{"compound": "LiInS2", "space_group": "P3m1", "measured": "LiInS2 (Pna21): band gap 3.56 eV (298 K)", "method": "HSE03", "calculated Eg (direct) [eV]": 1.532}
{"compound": "Bi3SbSe6", "system": "sheet", "method": "rSCAN", "calculated Eg (direct) [eV]": 1.327}
{"compound": "titanium(IV) oxide (TiO2)", "space_group": "P6222, hexagonal", "system": "biaxially strained by -3% in the (11-20) plane", "measured": "unstrained TiO2 (anatase, I41/amd): smallest direct gap 3.5 eV", "method": "HSE06", "calculated Eg (direct) [eV]": 5.279}
{"compound": "SiGe", "space_group": "P3m1, trigonal", "method": "HSEsol", "calculated Eg (direct) [eV]": 1.497}
{"compound": "Sn3SiO8", "space_group": "C2/m, monoclinic", "method": "PBEsol", "calculated Eg (direct) [eV]": 1.055}
{"compound": "1T-stannic selenide", "space_group": "P-3m1, trigonal", "system": "biaxially strained by -1.5% in the (0001) plane", "measured": "unstrained SnSe2 (CdI2 type, P-3m1): smallest direct gap 1.97 eV (single crystal, 77 K, allowed direct transitions, optical absorption edge)", "method": "PBEsol0", "calculated Eg (direct) [eV]": 2.415}
{"compound": "MgBe2N2", "space_group": "P-3m1", "method": "GW (G₀W₀@LDA)", "calculated Eg (direct) [eV]": 6.964}
{"compound": "α-SnO", "space_group": "P4/nmm", "system": "+0.8% uniaxial strain along [001]", "measured": "unstrained SnO (P4/nmm): smallest direct gap 2.27 eV", "method": "r2SCAN+D3(BJ)", "remark": "doubtful: the gap is so narrow that the bands may be crossed or inverted", "calculated Eg (direct) [eV]": 2.205}
{"compound": "H2Mg2SiO5", "space_group": "Imm2", "method": "HSE06@PBE", "calculated Eg (direct) [eV]": 6.486}
{"compound": "Na4SiGeO6", "space_group": "Cm", "system": "at 9 GPa", "method": "PBEsol0", "calculated Eg (direct) [eV]": 6.463}
{"compound": "Mg2Sb2O5", "space_group": "P-3m1, trigonal", "system": "keeping the Mn2Sb2O5 lattice", "method": "LDA", "calculated Eg (direct) [eV]": 1.493}
{"compound": "YSiGeNbO8", "space_group": "I-4m2, tetragonal", "method": "LDA", "calculated Eg (direct) [eV]": 3.251}
{"compound": "lithium metagermanate (Li2GeO3)", "space_group": "Cmc21, orthorhombic", "measured": "optical gap 6.0 eV", "method": "HSE06@PBE", "calculated Eg (direct) [eV]": 5.417}
{"compound": "B2 caesium iodide", "system": "under 3 GPa", "measured": "CsI (Pm-3m) at ambient pressure: band gap 6.2 eV", "method": "HSE06@PBE", "calculated Eg (direct) [eV]": 4.887}
{"compound": "NaBiHf2O6", "space_group": "I-42m", "method": "PBEsol", "calculated Eg (direct) [eV]": 2.404}
{"compound": "InGaN2", "space_group": "P3m1", "measured": "In0.5Ga0.5N (alloy, wurtzite, P63mc): band gap 1.75 eV (film, 295 K, optical absorption)", "method": "HSE06@PBE", "calculated Eg (direct) [eV]": 1.474}
{"compound": "lead scandium tantalum oxide (Pb2ScTaO6)", "space_group": "P4/mmm, tetragonal", "system": "under 4 GPa", "method": "HSE06", "calculated Eg (direct) [eV]": 3.106}
{"compound": "Ba3ZrSn2O9", "space_group": "P4/mmm, tetragonal", "method": "LDA", "calculated Eg (direct) [eV]": 1.860}
{"compound": "Li16Ta2As8O", "space_group": "R-3, rhombohedral", "method": "HSE06@PBE", "calculated Eg (direct) [eV]": 2.416}
{"compound": "GeSi2N4", "space_group": "P21/m", "system": "+2% biaxial strain in the (001) plane", "method": "HSE06@PBE", "calculated Eg (direct) [eV]": 4.948}
{"compound": "KLiTa2O6", "space_group": "R3, rhombohedral", "method": "PBE0@PBE", "calculated Eg (direct) [eV]": 5.348}
{"compound": "GeSe", "system": "sheet, on the lattice of GeS", "method": "HSE06@PBE", "calculated Eg (direct) [eV]": 1.058}
{"compound": "SnSi4C5", "space_group": "P3m1, trigonal", "system": "biaxially strained by -0.75% in the (0001) plane", "method": "HSE06@PBE", "calculated Eg (direct) [eV]": 3.378}
{"compound": "MgGaSe2I", "space_group": "P2/m, monoclinic", "method": "B3LYP", "calculated Eg (direct) [eV]": 1.803}